Computed values

r²SCAN+SOC predicts that cubic copper (Fm$\bar{3}$m) has a density of states within about 0.2 eV of the Fermi energy of 0.283 states/eV per atom and a mean Fermi velocity ⟨v$_F$⟩ of 11.50 10⁵ m/s.

GGA-PBEsol gives hexagonal Hf$_3$Pd (P6$_3$/mmc) (at 5 GPa) a density of states within about 0.2 eV of the Fermi energy of 1.059 states/eV per atom.

GGA-PBE gives RuNbO4 (Cmmm) (-2.4% uniaxial strain along [010]) a density of states within about 0.2 eV of the Fermi energy of 0.622 states/eV per atom.

GGA-PBE gives Ba2FeTaO6 (P4/mmm) (remark: not the ground state) a density of states within about 0.2 eV of the Fermi energy of 0.240 states/eV per atom, a spin polarisation in the vicinity of the Fermi level of -55.01 % and a maximum site-projected spin moment of 3.489 μ_B.

r²SCAN gives tetragonal SrFeCO$_2$ (P4/mmm) a density of states within about 0.2 eV of the Fermi energy of 0.240 states/eV per atom, a spin polarisation in the vicinity of the Fermi level of 13.68 % and a maximum site-projected spin moment of 2.778 μ_B.

SCAN predicts that A15 Nb$_3$Pt has a density of states within about 0.2 eV of the Fermi energy of 1.171 states/eV per atom.

optB88-vdW predicts that B2 CdY (Pm-3m) has a density of states within about 0.2 eV of the Fermi energy of 1.229 states/eV per atom and a mean Fermi velocity ⟨v$_F$⟩ of 2.887 10⁵ m/s.

LAK predicts that tetragonal MgPd$_5$P (P4/mmm) (remark: doubtful) has a density of states within about 0.2 eV of the Fermi energy of 0.271 states/eV per atom.

GGA-PBEsol gives CoZn (P-6m2) (+2.25% biaxial strain in the (0001) plane) a density of states within about 0.2 eV of the Fermi energy of 1.155 states/eV per atom, a mean Fermi velocity ⟨v$_F$⟩ of 2.503 10⁵ m/s, a spin polarisation in the vicinity of the Fermi level of -63.53 %, a maximum site-projected spin moment of 1.324 μ_B and an average in-plane stress (σ$_{xx}$ + σ$_{yy}$)/2 (tensile > 0) of 6.377 GPa.

GGA-PBEsol predicts that trigonal CoPt$_2$Al (P3m1) (at 10 GPa) has a density of states within about 0.2 eV of the Fermi energy of 0.967 states/eV per atom, a mean Fermi velocity ⟨v$_F$⟩ of 3.114 10⁵ m/s, a spin polarisation in the vicinity of the Fermi level of -41.27 % and a maximum site-projected spin moment of 1.088 μ_B.

Experiment gives unstrained MnCo2Ga (L21, Fm-3m) an ordered moment of 3 μB (for Mn). GGA-PBE gives MnCo2Ga (Fm-3m) (on the lattice of MnCo2Sb) a density of states within about 0.2 eV of the Fermi energy of 0.922 states/eV per atom, a mean Fermi velocity ⟨v$_F$⟩ of 1.931 10⁵ m/s, a spin polarisation in the vicinity of the Fermi level of 14.82 % and a maximum site-projected spin moment of 3.029 μ_B.

r²SCAN gives WCS (C2/m) (at 5 GPa) a density of states within about 0.2 eV of the Fermi energy of 0.364 states/eV per atom.

Experimentally, RuAl (Pm-3m) has a shear modulus of 106 GPa (polycrystal, experimental column of Table 8) and a Young's modulus of 271 GPa (polycrystal, experimental column of Table 8). DFT-LDA gives B2 RuAl (Pm-3m) a density of states within about 0.2 eV of the Fermi energy of 0.752 states/eV per atom, a mean Fermi velocity ⟨v$_F$⟩ of 5.828 10⁵ m/s, an isotropic shear modulus μ (Hill approximation) of 119.9 GPa, a Young's modulus E in the Hill approximation of 306.9 GPa, a C11 of 359.4 GPa and a C12 of 168.5 GPa.

Experimentally, PtFe (P4/mmm) has an ordered moment of 2.8 μB (for Fe). GGA-PBE gives PtFe (Pm-3m) (remark: not the ground state) a density of states within about 0.2 eV of the Fermi energy of 1.384 states/eV per atom, a mean Fermi velocity ⟨v$_F$⟩ of 3.190 10⁵ m/s, a spin polarisation in the vicinity of the Fermi level of -79.36 % and a maximum site-projected spin moment of 2.997 μ_B.

r²SCAN+rVV10 predicts that orthorhombic NbCoCu (Imma) (remark: doubtful: the cells may be in different spin or electronic states, so their differences needn't come from the stated change) has a density of states within about 0.2 eV of the Fermi energy of 0.930 states/eV per atom.

optB88-vdW gives orthorhombic ScB$_3$N$_4$ (Imm2) a density of states within about 0.2 eV of the Fermi energy of 0.164 states/eV per atom.